Computed values

## CrNb3S6 (P6322)
r2SCAN results
net moment: 0.30 μB per atom
measured: saturation moment per atom 0.29 μB (sqrt3 x sqrt3 Cr-intercalated 2H-NbS2, 4.2 K, M(H) magnetometry)

## Ca2Ge3Pd4 (Cmce)
r2SCAN results
net moment: 0.00 μB per atom

## Gd4Mo4O11 (Pbam)
r2SCAN+U results
shear modulus: 59 GPa
Young's modulus: 153 GPa

## Zr3GaC2 (P63/mmc)
r2SCAN results
mean energy of a set of vacancies: 3.27 eV

## Ni2Pr2Sn (Immm)
r2SCAN results
shear modulus: 25 GPa
Young's modulus: 69 GPa

## TaRh4Zn3 (P4/mmm), interstitial B
r2SCAN results
binding energy of one added B atom: -1.58 eV
volume that one added B atom takes up: 10.4 Å³
change of the cell's net moment with one B atom added: 0.00 μB

## GaZr (I41/amd)
r2SCAN results
shear modulus: 83 GPa
Young's modulus: 202 GPa

## In31O48Sb (R3)
r2SCANh results
net moment: 0.00 μB per atom

## AgRh2S4(100) (Fd-3m)
r2SCAN results
surface energy: 0.76 J/m²

## Ag5Hg2Mg (Pbam)
BEEF-vdW results
volume: 19.9 Å³ per atom

## Ni3ZnN (Pm-3m)
r2SCAN results
net moment: 0.00 μB per atom

## BMoTa (P4/mbm)
r2SCAN results
density: 12.37 g/cm³
energy above competing phases: 145 meV/atom
cohesive energy: 7.09 eV/atom
states at Fermi level: 0.36 per eV per atom

## La4Ir6O19 (I23), (110) surface
r2SCAN results
adsorption energy of H by r2SCAN: -1.65 eV
adsorption energy of CH3 by r2SCAN: -0.49 eV
adsorption energy of H less that of CH3 by r2SCAN: -1.16 eV

## AsBaPd (P-6m2)
r2SCAN results
shear modulus: 27 GPa
Young's modulus: 70 GPa

## Al8CuIn3Sb12 (P1)
r2SCAN+rVV10 results
density: 4.81 g/cm³
energy above competing phases: 62 meV/atom
cohesive energy: 3.30 eV/atom
states at Fermi level: 0.34 per eV per atom

## 2H-gallium monosulfide
r2SCAN+D4 results
energy of a vacancy of S in a face: 3.28 eV

## low-temperature trivanadium pentoxide(001)
r2SCAN+U+rVV10 results
ionization potential: 5.18 eV

## MgSeO4 (magnesium selenate) (Cmcm)
r2SCAN+U+rVV10 results
net moment: 0.00 μB per atom

## NNd3Se3(100) (Pnma)
r2SCAN+D4 results
surface energy: 0.47 J/m²

## AgCuSe2 (C2/m)
r2SCAN results
energy of formation: -0.15 eV per atom

## CaSnO3 (calcium metastannate) (Cmcm)
DD-r2SCANH with spin-orbit coupling results
excess of the least direct gap over the band gap by DD-r2SCANH: 0.00 eV

## OSc4(041) (Cmce)
r2SCAN results
remark: on (041), next to Sc
barrier to splitting adsorbed NH3 in r2SCAN: 0.53 eV
energy of NH3's fragments side by side in r2SCAN: -2.84 eV
transition-state energy for splitting NH3 in r2SCAN: -0.473 eV

## C2MgO6Tl2(0001) (R-3)
DD-RSH-CAM, as a correction to r2SCAN+rVV10 results
ionisation energy by DD-RSH-CAM: 6.00 eV
electron affinity by DD-RSH-CAM: 1.38 eV

## Mg4Mo2O9 (C2/c)
r2SCAN+rVV10 results
net moment: 0.13 μB per atom